First-principles data

| Crystal | Space group | System | Theory | Average volume per atom [Å3/atom] | expt. |
|---|---|---|---|---|---|
| Zn3CdS4 | P3m1, trigonal | - | PET-MAD-S 1.6+D3(BJ) (machine-learned potential) | 20.6 | - |
| AlRu2Ti | P4/mmm, tetragonal | - | DFT (PBEsol) | 13.7 | - |
| NbMoRu6 | P4/mmm | +3% biaxial strain in the (001) plane | DFT (PBE) | 14.9 | - |
| tetragonal spinel V2ZnO4 | - | - | DFT (PBEsol) | 10.3 | V2ZnO4 (Fd-3m): volume = 10.62 Å³/atom (diffraction) |
| delafossite CuRhO2 | R-3m | - | PET-OMAD-S (machine-learned potential) | 11.5 | volume = 11.71 Å³/atom (diffraction) |
| Ti2ZrBa3O9 | P4/mmm, tetragonal | - | r2SCAN meta-GGA | 13.5 | - |
| HfSnGe2 | R3m, rhombohedral | - | DFT (PBEsol) | 22.4 | - |
| AlGa3O6 | R3, rhombohedral | (0001) plane strained biaxially by +1.6% | DFT (PBEsol) | 9.6 | - |
| IrCoSr3O6 | C2/c, monoclinic | - | PBE+U | 13.9 | - |
| tetragonal SrC2 | I4/mmm | +3% uniaxial strain along [001] | DFT (PBEsol) | 18.9 | unstrained SrC2 (I4/mmm): volume = 19.09 Å³/atom (diffraction) |
| SnGe | R3m, rhombohedral | (0001) plane strained biaxially by -0.8% | PBE+D3 | 29.9 | - |
| CuAuCo | P3m1, trigonal | pressure: 5 GPa | DFT (PBE) | 13.6 | - |
| WPN3 | Amm2, orthorhombic | (010) plane strained biaxially by +1% | DFT (PBEsol) | 13.5 | - |
| In3Ru | P4_2/mnm, tetragonal | under uniaxial strain of +3% in the [001] direction | r2SCAN meta-GGA | 22.9 | - |
| Cu3Au-type Ni3Mn | - | under uniaxial strain of -1% in the [111] direction | MEAM (force field) | 11.2 | unstrained Ni3Mn (Pm-3m): volume = 11.60 Å³/atom (diffraction) |
| ZnNi2La | P6_3/mmc, hexagonal | (0001) plane strained biaxially by -1.2% | DFT (PBEsol) | 15.5 | - |